DFT results

Q: What does LDA give for ZrGe2SiS8 (space group Imm2) (pressure: 4 GPa)?
A: The N(E) within ~0.4 eV of EF is 0.289 states/eV per atom.

Q: What does GLLB-SC give for a two-dimensional crystal of SnPtS2Se2?
A: The harmonic average of the effective mass of holes over crystal directions is 0.462 m₀.

Task: estimate the HSE06 result for Ba2LiScO4 (space group P4/mmm) (+1% biaxial strain in the (001) plane, other dimensions held).
Answer: calculated direct gap Eg,dir 3.160 eV

Task: estimate the PET-OMat-S (machine-learned potential) result for Cd4S2SeTe (space group Cm) (-2% biaxial strain parallel to (001)).
Answer: E_strained − E_unstrained 4.607 meV/atom and average in-plane normal stress (+ tensile, − compressive) -1.284 GPa

As measured, HfO2 (P21/c) has a shear modulus of 109.2 GPa (powder, sonic resonance at room temperature). As measured, HfO2 (monoclinic, P21/c) has a Young's modulus of 246 GPa (ceramic, 298 K).
Q: What does PBEsol give for anatase hafnium oxide (space group I41/amd)?
A: The shear modulus (VRH average) is 47.81 GPa, the Hill-averaged Young's modulus is 132.6 GPa, the stiffness matrix element C11 is 376.0 GPa, the stiffness matrix element C12 is 106.0 GPa and the stiffness matrix element C13 is 147.0 GPa.

Q: What does SCAN give for cadmium silicon arsenide (space group R3m) (+2.4% equibiaxial strain in (0001), other strain components zero)?
A: The N(E) within ~0.2 eV of EF is 0.233 states/eV per atom.

Q: What does MACE-MPA-0 (machine-learned potential) give for Sr2CaTi2O7 (space group I4mm) (uniaxial [001] strain of +1.5%)?
A: The atomic volume is 13 A^3/atom.

Task: estimate the PBE0@PBE result for Ca2MgH4P2O10 (space group P-1).
Answer: calculated direct gap Eg,dir 8.433 eV